According to r2SCAN meta-GGA, Gd3Ni (Pnma) has a volume per atom of 27.3 A^3/atom. In the lab, it shows a volume of 26.74 Å³/atom (diffraction).